Computed values

| Crystal | Functional | Unit-cell parameter a [angstrom] | b-axis lattice constant [angstrom] | c [angstrom] | Volumetric mass density [g cm⁻³] | ⟨d_NN⟩ [angstrom] | expt. |
|---|---|---|---|---|---|---|---|
| orthorhombic CaBr2 | GGA-PBEsol | 6.503 | 6.844 | 4.297 | 3.471 | 2.867 | a = 6.584, b = 6.871, c = 4.342 Å (diffraction, on the paper's own axes), density 3.353 g/cm³ (given as specific gravity) |